Simulation summary

| Crystal | Space group | Case | Theory | Remark | Result | measured |
|---|---|---|---|---|---|---|
| SnRhSrBa | #160 | - | LDA | doubtful: it includes the strain energy of another functional's geometry | formation energy -0.40 eV/atom | - |
| Ni₂TiTa | #123 | - | r²SCAN | - | formation energy -0.19 eV/atom | - |
| Sn₂In₃Co₄Sb | #156 | - | PBEsol+DMFT | - | calculated band gap 0.00 eV | - |
| MgPSe₃ | #148 | - | LDA | - | volume 22.5 Å³/atom | volume 23.91 Å³/atom (diffraction) |
| ZnSb2O6 | C2/m | at 20 GPa | PBEsol | doubtful | hole mass (harmonic mean over directions) 1.132 m_e | - |
| CuPtCr₂ | #123 | - | HSE12 | - | calculated band gap 0.00 eV | - |
| SbN₃ | #146 | - | MACE-MPA-0 (machine-learned potential) | - | shear modulus (Hill average) 13.39 GPa; Young's modulus (Hill average) 38.07 GPa; elastic constant C11 86.89 GPa; elastic constant C12 75.04 GPa; elastic constant C13 70.15 GPa; elastic constant C33 141.3 GPa | - |
| SnHgCa₂ | #225 | - | HSE06 | - | onset of strong absorption (10 per μm) 0.422 eV; reflectance at 589 nm 66.88 %; refractive index at 589 nm 1.929; extinction coefficient at 589 nm 3.837; refractive index at 193 nm 0.718; extinction coefficient at 193 nm 1.641 | - |